Calculated properties

## GaBNSb in R3m, (112̄0)-oriented surface, film 5.2 angstroms in thickness
DFT-PBEsol results
work function: 4.55 eV

## CeMn2Ge2 in I4/mmm, (100) surface, 7.9 Å film
DFT-PBEsol results
remark: doubtful
work function: 3.97 eV

## Pt2Se3Te, neutral Te vacancy in a sheet, 24-atom cell
DFT-PBE results
remark: doubtful
work function: 4.77 eV

## ZrV2CN2 in P3m1, (11-20) surface, 4.5 Å film
PW91 results
work function: 3.36 eV

## 1T-NiTe2 in P-3m1, (11-20) surface, 3.9 Å film
DFT-r2SCAN results
work function: 4.46 eV
experimental value: NiTe2 (P-3m1): work function 4.5 eV (single crystal, (0001) face, 300 K, low-energy cutoff in two-photon photoemission)

## MnFe₂Co in P4mm, (110)-oriented surface, film 8.0 angstroms in thickness
DFT-r2SCAN results
work function: 4.64 eV

## NiPt in R-3m, (11-20) surface, 8.0 Å film
DFT-PBEsol results
work function: 5.08 eV

## Fe₂Co₃ in I4/mmm, (001)-oriented surface, film 7.1 angstroms in thickness
PW91 results
work function: 3.68 eV

## Pd, (111) film, about 9 Å thick
DFT-PBEsol results
work function: 5.39 eV

## ZrTiN in Pmn2₁, (100)-oriented surface, film 7.9 angstroms in thickness
DFT-PBEsol results
work function: 2.59 eV

## InSbSeTe₂ in R3m, ultrathin sheet, 3L
revPBE+D3 results
remark: doubtful: the k-mesh, or the interpolation on it, may be too coarse
work function: 5.29 eV

## Mg₅Au in R32, (101̄0)-oriented surface, film 9.3 angstroms in thickness
DFT (LDA) results
work function: 3.11 eV

## TiMo in Cmmm, (010) surface, 9.2 Å film
DFT (LDA) results
work function: 4.86 eV

## Mg₂NiZnSn₂ in R3m, (112̄0)-oriented surface, film 8.7 angstroms in thickness
DFT (LDA) results
work function: 3.96 eV

## Si₃H, Al incorporated on the Si sublattice (site 2 of 3) in a sheet, 1-in-24 replacement
DFT-PBE results
remark: doubtful
work function: 4.80 eV

## RhCu in P6̄m2, (112̄0)-oriented surface, film 5.3 angstroms in thickness
DFT (LDA) results
remark: doubtful
work function: 4.91 eV

## BiCrS₂Br₂ in Pmm2, ultrathin sheet, 2L
rev-vdW-DF2 results
remark: doubtful
work function: 6.13 eV

## CrPAs in C2/m, (100)-oriented surface, film 3.6 angstroms in thickness
DFT-PBE results
remark: doubtful
work function: 4.41 eV

## PtTe in R-3m, sheet, 3 layers
DFT (LDA) results
work function: 4.71 eV

## Li₅Mg in P6̄2m, (101̄0)-oriented surface, film 9.1 angstroms in thickness
DFT-PBEsol results
work function: 3.02 eV

## Mn₃Pt in P6₃/mmc, (0001)-oriented surface, film 7.9 angstroms in thickness
DFT-PBEsol results
remark: doubtful
work function: 5.34 eV

## MnP-type iridium monosilicide in Pnma, (001)-oriented surface, film 12.5 angstroms in thickness
DFT-PBE results
work function: 4.71 eV
experimental value: IrSi (Pnma): work function 5.08 eV (photoemission in UHV)

## fcc cobalt, (111)-oriented surface, film 14.0 angstroms in thickness
DFT (LDA) results
work function: 5.23 eV
experimental value: Co (fcc, Fm-3m): work function 5 eV

## MoP in P63/mmc, (10-10) surface, 8.3 Å film
DFT-PBEsol results
work function: 4.80 eV

## C (carbon), ultrathin sheet
PW91 results
work function: 4.30 eV

## Pt₂GeSi, thin film exposing the (010) face, with a thickness of about 12 Å, orientation given in the ordered crystal's own axes
DFT-PBEsol results
work function: 4.72 eV

## orthorhombic platinum monogermanide, (001)-oriented surface, film 6.1 angstroms in thickness
DFT-PBEsol results
work function: 4.69 eV

## AgAs2 in Pnnm, (001) surface, 11.3 Å film
DFT-PBE results
work function: 4.18 eV

## hcp zinc, (0001)-oriented surface, film 12.4 angstroms in thickness
MS2 results
work function: 4.15 eV
experimental value: work function 4.26 eV ((0001) face, photoelectric)

## PtAu in R3̄m, (101̄0)-oriented surface, film 4.1 angstroms in thickness
DFT-PBEsol results
work function: 5.65 eV

## Al4P2S3, (11-20) film, about 8 Å thick (on the ordered crystal's own axes)
DFT-PBE results
work function: 5.50 eV

## RuFe₂Ni in P4/mmm, (110)-oriented surface, film 4.2 angstroms in thickness
DFT-PBEsol results
remark: doubtful: the cells may differ in a second way, such as a distortion that only some of them made, so their differences needn't come from the stated change
work function: 4.87 eV